Calculated properties

Cl₃Mo (Pm3̄m) (at 1.5 GPa) was studied in MS-PBEl, where its volume equals 27.0 Å³/atom. When Cl3Mo (C2/c) at ambient pressure is measured, the volume is 22.32 Å³/atom (diffraction).
Within HSE06+D3, O₂Se (Pmc2₁) is found to have a volume of 14.9 Å³/atom. In experiments on O2Se (P42/mbc), the volume is 14.65 Å³/atom (173 K, diffraction).
Within DFT-PBEsol, BMn₂ (I4/mcm) (at 2 GPa) is found to have a volume of 8.5 Å³/atom. In experiments on BMn2 (I4/mcm) at ambient pressure, the volume is 9.29 Å³/atom (diffraction).
Within rev-vdW-DF2, SbAs5S3Se6 (Cm) (-3% uniaxial strain along [100]) is found to have a volume of 22.7 Å³/atom.
Within DFT (r2SCAN), B1 BaO is found to have a volume of 21.3 Å³/atom.
thoreaulite (O₆SnTa₂) (at 10 GPa) was studied in DFT (r2SCAN), where its volume equals 12.0 Å³/atom. In the lab, O6SnTa2 (Cc) at ambient pressure shows a volume of 12.85 Å³/atom (diffraction).
Within DFT (LDA), C₂H₇ClN₄O₅ (P2₁/c) (at 6 GPa) is found to have a volume of 7.5 Å³/atom.
Ag₂S₂SiTe₂Zn (C2) was studied in hybrid DFT (HSE06), where its volume equals 25.5 Å³/atom.
Mg6Ir4ZnCdSi4 (Cm) was studied in DFT (r2SCAN), where its volume equals 16.4 Å³/atom.
Within optPBE-vdW, CaSiZn (P6₃/mmc) ((0001) biaxial strain, ε = -0.75%) is found to have a volume of 21.2 Å³/atom.
Within rev-vdW-DF2, Te₂W (P6̄m2) is found to have a volume of 26.0 Å³/atom.
Within DFT (r2SCAN), Cs₂F₆NaZn (Fm3̄m) ((111) biaxial strain, ε = -1%) is found to have a volume of 16.3 Å³/atom.
Within DFT (r2SCAN), Y2Pt4In3 (P-3m1) is found to have a volume of 20.5 Å³/atom.
Within DFT (r2SCAN), YAu2Al (Fm-3m) is found to have a volume of 19.6 Å³/atom.
Cu₂SnTe₃ (Imm2) (at 1 GPa) was studied in hybrid DFT (HSE06), where its volume equals 28.4 Å³/atom.
Ba3As2P (P-62m) was studied in DFT-PBEsol, where its volume equals 33.8 Å³/atom.
Within vdW-DF-C09, B1 FRb (uniaxial strain ε = +1% along [001]) is found to have a volume of 22.0 Å³/atom. Experimentally, unstrained FRb (Fm-3m) has a volume of 22.43 Å³/atom (diffraction).
IrLi₂Mg (F4̄3m) was studied in DFT-PBEsol, where its volume equals 14.6 Å³/atom.
Within mBEEF, C₂GaMo₄Ni (P6̄m2) is found to have a volume of 12.7 Å³/atom.
Within DFT (LDA), PbRu₂Y₃ (P4/mmm) is found to have a volume of 21.1 Å³/atom.
SSc₆SiTe₄ (C2/m) was studied in DFT (LDA), where its volume equals 21.9 Å³/atom.
Cu₂La₂O₅ (Pbam) ((001) biaxial strain, ε = +1.2%) was studied in hybrid DFT (HSE06), where its volume equals 12.6 Å³/atom. Measurements on unstrained Cu2La2O5 (Pbam) find a volume of 12.53 Å³/atom (diffraction).
Within DFT-PBEsol, GaHf₄N₂Sc (P6̄m2) (uniaxial strain ε = +1% along [11̄00]) is found to have a volume of 16.2 Å³/atom.
Co₆Hf₇ (R3̄m) was studied in MACE-MPA-0 (machine-learned potential), where its volume equals 15.9 Å³/atom.